With r2SCAN meta-GGA, we obtain for LiNb2CS2 (space group P3m1) (no spin) a volume of 15 Å^3/atom.

With r2SCAN+rVV10, we obtain for BaGaAlS4 (space group P4/nbm) a volume of 25 Å^3/atom.

With r2SCAN+rVV10, we obtain for Mg2HgZn2Se5 (space group I-4m2) a volume of 25 Å^3/atom.

Calculations on BaTeF6 (space group Fdd2) with r2SCAN+rVV10 yield a volume of 16 Å^3/atom. Measurements on BaTeF6 (Fdd2) find a volume of 16.11 Å³/atom (diffraction).

Calculations on gittinsite (CaZrSi2O7) with r2SCAN meta-GGA yield a volume of 12 Å^3/atom. In experiments on it, the volume is 12.38 Å³/atom (diffraction).

With r2SCAN+rVV10, we obtain for Pb2SeS (space group R-3m) a volume of 28 Å^3/atom.

Calculations on YAuAl (space group Pnma) with r2SCAN meta-GGA yield a volume of 21 Å^3/atom.

With GGA-PBEsol, we obtain for SrPt3Al2 (space group P6/mmm) a volume of 18 Å^3/atom. Experimentally, it has a volume of 18.02 Å³/atom (293 K, diffraction).

With r2SCAN meta-GGA, we obtain for LaNi2SbAs (space group P4/nmm) a volume of 19 Å^3/atom.

With r2SCAN meta-GGA, we obtain for Mg4Sb2O9 (space group P-3c1) a volume of 11 Å^3/atom.

Calculations on SrRhAl4Si2 (space group P4/mmm) with r2SCAN meta-GGA yield a volume of 18 Å^3/atom.

With optB88-vdW, we obtain for Ba4O3 (space group R-3m) a volume of 26 Å^3/atom.

With r2SCAN+rVV10, we obtain for YBiTe3 (space group R3m) a volume of 35 Å^3/atom.

With r2SCAN meta-GGA, we obtain for Pd15PtSn4 (space group P4/mmm) a volume of 16 Å^3/atom.

With r2SCAN+rVV10, we obtain for Pt3Bi4Se2 (space group P31m) a volume of 25 Å^3/atom.

With r2SCAN meta-GGA, we obtain for UCuSb2 (space group P21/m) a volume of 23 Å^3/atom.